In experiments on InN (wurtzite, P63mc), the thermal conductivity is 1 W/(cm K) (300 K). When zinc-blende InN is calculated with r²SCAN, the mean lattice thermal conductivity at 300 K is 118.1 W/(m K) and the mean lattice thermal conductivity at 300 K with a single isotope of each element is 119.6 W/(m K). We ran PET-OMAD-S (machine-learned potential) on CaCdC₂N₄ [R3̄m, rhombohedral] ((2+2) SL) and found that its mean lattice thermal conductivity at 300 K is 3.581 W/(m K), its lattice thermal conductivity across the c axis at 300 K is 3.821 W/(m K), its lattice thermal conductivity along the c axis at 300 K is 3.100 W/(m K) and its mean lattice thermal conductivity at 300 K with a single isotope of each element is 3.595 W/(m K). When LaYO₃ [P3̄m1, trigonal] ((2+2) SL) is calculated with r²SCAN, the mean lattice thermal conductivity at 300 K is 2.988 W/(m K), the lattice thermal conductivity across the c axis at 300 K is 3.036 W/(m K), the lattice thermal conductivity along the c axis at 300 K is 2.892 W/(m K) and the mean lattice thermal conductivity at 300 K with a single isotope of each element is 2.989 W/(m K). We ran PET-MAD-S 1.6 (machine-learned potential) on RbK₂Nb₃O₉ [P3m1, trigonal] and found that its mean lattice thermal conductivity at 300 K is 6.047 W/(m K), its lattice thermal conductivity across the c axis at 300 K is 6.391 W/(m K), its lattice thermal conductivity along the c axis at 300 K is 5.358 W/(m K) and its mean lattice thermal conductivity at 300 K with a single isotope of each element is 6.069 W/(m K). When Al₂AsSb [R3m, rhombohedral] (+0.5% [112̄0] uniaxial strain) is calculated with PET-MAD-S 1.6 (machine-learned potential), the mean lattice thermal conductivity at 300 K is 37.89 W/(m K), the lattice thermal conductivity across the c axis at 300 K is 40.54 W/(m K), the lattice thermal conductivity along the c axis at 300 K is 32.59 W/(m K) and the mean lattice thermal conductivity at 300 K with a single isotope of each element is 38.56 W/(m K). We ran PET-MAD-S 1.6 (machine-learned potential) on AlBNP [P3m1, trigonal] (-3% [11̄00] uniaxial strain) and found that its mean lattice thermal conductivity at 300 K is 213.5 W/(m K), its lattice thermal conductivity across the c axis at 300 K is 250.2 W/(m K), its lattice thermal conductivity along the c axis at 300 K is 140.2 W/(m K) and its mean lattice thermal conductivity at 300 K with a single isotope of each element is 218.8 W/(m K). When Ge3Sn [P-3m1] is calculated with PET-OMat-S (machine-learned potential) (remark: metallic, and in good metals electrons carry most of the heat; the lattice part leaves out scattering by electrons, so may be too high), the mean lattice thermal conductivity at 300 K is 17.56 W/(m K), the lattice thermal conductivity across the c axis at 300 K is 20.10 W/(m K), the lattice thermal conductivity along the c axis at 300 K is 12.47 W/(m K) and the mean lattice thermal conductivity at 300 K with a single isotope of each element is 18.89 W/(m K). We ran r²SCAN on Ge3C [P-4m2] (remark: metallic, and in good metals electrons carry most of the heat; the lattice part leaves out scattering by electrons, so may be too high) and found that its mean lattice thermal conductivity at 300 K is 40.23 W/(m K), its lattice thermal conductivity across the c axis at 300 K is 41.29 W/(m K), its lattice thermal conductivity along the c axis at 300 K is 38.11 W/(m K) and its mean lattice thermal conductivity at 300 K with a single isotope of each element is 48.13 W/(m K). We ran PET-OMat-S (machine-learned potential) on GeSi₅N₈ [F4̄3m, cubic] (-0.8% [111] uniaxial strain) and found that its mean lattice thermal conductivity at 300 K is 69.09 W/(m K), its lattice thermal conductivity across the c axis at 300 K is 69.01 W/(m K), its lattice thermal conductivity along the c axis at 300 K is 69.24 W/(m K) and its mean lattice thermal conductivity at 300 K with a single isotope of each element is 73.94 W/(m K). When MgZnO₂ [P4/mmm, tetragonal] (5 GPa) is calculated with PET-OMat-S (machine-learned potential), the mean lattice thermal conductivity at 300 K is 16.56 W/(m K), the lattice thermal conductivity across the c axis at 300 K is 17.41 W/(m K), the lattice thermal conductivity along the c axis at 300 K is 14.86 W/(m K) and the mean lattice thermal conductivity at 300 K with a single isotope of each element is 17.04 W/(m K). We ran PET-MAD-S 1.6 (machine-learned potential) on MgZn₃O₄ [Cmmm, orthorhombic] (-1.6% [100] uniaxial strain) and found that its mean lattice thermal conductivity at 300 K is 10.20 W/(m K) and its mean lattice thermal conductivity at 300 K with a single isotope of each element is 10.35 W/(m K). When In4Sb3P [P-43m] is calculated with PET-OMAD-S (machine-learned potential), the mean lattice thermal conductivity at 300 K is 7.818 W/(m K) and the mean lattice thermal conductivity at 300 K with a single isotope of each element is 7.840 W/(m K). We ran GGA-PBEsol on CaSe [F4̄3m, cubic] and found that its mean lattice thermal conductivity at 300 K is 5.381 W/(m K) and its mean lattice thermal conductivity at 300 K with a single isotope of each element is 5.492 W/(m K). We ran PET-MAD-S 1.6 (machine-learned potential) on Ga2AlN3 [P3m1] (+3% uniaxial strain along [0001]) and found that its mean lattice thermal conductivity at 300 K is 115.4 W/(m K), its lattice thermal conductivity across the c axis at 300 K is 130.8 W/(m K), its lattice thermal conductivity along the c axis at 300 K is 84.70 W/(m K) and its mean lattice thermal conductivity at 300 K with a single isotope of each element is 127.7 W/(m K). When InAl₂PAs₂ [Imm2, orthorhombic] is calculated with PET-MAD-S 1.6+D3(BJ) (machine-learned potential), the mean lattice thermal conductivity at 300 K is 25.84 W/(m K) and the mean lattice thermal conductivity at 300 K with a single isotope of each element is 25.89 W/(m K). Experiment gives unstrained AlSb (F-43m) a thermal conductivity of 57 W/(m K) (300 K, handbook value) and a thermal conductivity of 0.56 W/(cm K). Experiment gives unstrained AlSb (zincblende, F-43m) a thermal conductivity of 57 W/(m K) (298 K). We ran PET-MAD-S 1.6+D3(BJ) (machine-learned potential) on AlSb [P42/mnm] (-1.5% uniaxial strain along [110]) and found that its mean lattice thermal conductivity at 300 K is 15.19 W/(m K), its lattice thermal conductivity across the c axis at 300 K is 12.94 W/(m K), its lattice thermal conductivity along the c axis at 300 K is 19.69 W/(m K) and its mean lattice thermal conductivity at 300 K with a single isotope of each element is 15.41 W/(m K).